Computed values

hybrid DFT (HSE06) run on Ti2SnN (#166) finished: volume = 14.5 Å³/atom
PET-OMat-S+D3(BJ) (machine-learned potential) run on defect stannite ZnGa2Se4 finished: volume = 23.6 Å³/atom
DFT (r2SCAN) run on HgF2 (#225) finished: volume = 14.3 Å³/atom; vs measured: volume 14.17 Å³/atom (diffraction)
DFT (r2SCAN) run on CuAl2-type Ta2Ni, biaxial ε∥ = -1%, (100) plane finished: volume = 15.3 Å³/atom; vs measured: unstrained Ta2Ni (I4/mcm): volume 15.55 Å³/atom (diffraction)